Calculated properties

- LaCo4 (I4/mmm): r2SCAN meta-GGA ΔE_f 0.1 eV atom⁻¹
- hexagonal lanthanum(III) oxide (P-3m1): the RPA on formation and cohesion (on PBEsol's orbitals) RPA energy of formation ΔE_f -3.56 eV atom⁻¹; vs experiment: formation enthalpy -1793.7 kJ/mol (A-type, 298 K)
- Eu2IF3 (P4/nmm): r2SCAN+rVV10 ρ_calc 6.45 g cm⁻³, energy relative to competing phases 7 meV atom⁻¹, atomisation energy per atom 5.08 eV atom⁻¹
- Sr2CrOsO6 (Fm-3m): r2SCAN meta-GGA maximum on-site magnetic moment 2.20 Bohr magnetons, spontaneous magnetization 0.00 T, magnetic energy difference ΔE = E_other − E_FM (lowest-energy other order) -327 meV per magnetic atom; vs experiment: Sr2CrOsO6 (R-3): ordered moment 2.03 μB (for Cr, 2 K, neutron powder diffraction), saturation moment per atom 0.022 μB (polycrystal, 4.5 K, vibrating-sample magnetometry up to 35 T)
- CsKO (R-3m): rev-vdW-DF2 total magnetic moment per atom 0.0 μB per atom
- rhombohedral chromium trichloride: r2SCAN+U+rVV10 calculated smallest direct gap 2.69 eV; vs experiment: optical gap 1.76 eV (single crystal, low-temperature absorbance)
- Pt3Au (I4/mmm): r2SCAN meta-GGA ρ_calc 20.56 g cm⁻³, energy relative to competing phases 64 meV atom⁻¹, atomisation energy per atom 5.05 eV atom⁻¹, DOS(E_F) 1.29 per eV per atom
- CoCr2O8 (P-1): r2SCAN+U calculated band gap 1.3 eV
- manganese diiodide (Ibam): r2SCAN+rVV10 total magnetic moment per atom 0.0 μB per atom
- ErPtSb (F-43m): r2SCAN meta-GGA ρ_calc 11.55 g cm⁻³, energy relative to competing phases -204 meV atom⁻¹
- Rb5Al4F17 (P4/mmm): r2SCAN meta-GGA calculated smallest direct gap 6.51 eV
- MnPtReO7 (C2/m): r2SCAN meta-GGA calculated smallest direct gap 1.02 eV
- inverse Heusler Fe2CoSi (F-43m): DFT (PBE) ρ_calc 7.50 g cm⁻³, energy relative to competing phases -11 meV atom⁻¹, atomisation energy per atom 5.21 eV atom⁻¹, DOS(E_F) 0.36 per eV per atom
- YCoAl (Cmcm), no spin: r2SCAN meta-GGA ρ_calc 5.63 g cm⁻³, atomisation energy per atom 4.43 eV atom⁻¹, DOS(E_F) 0.863 per eV per atom
- Ca2RuO3Cl (Cmcm): r2SCAN+rVV10 total magnetic moment per atom 0.0 μB per atom
- RbNbB2O6 (Pmn21): HSE06 hybrid DFT total magnetic moment per atom 0.0 μB per atom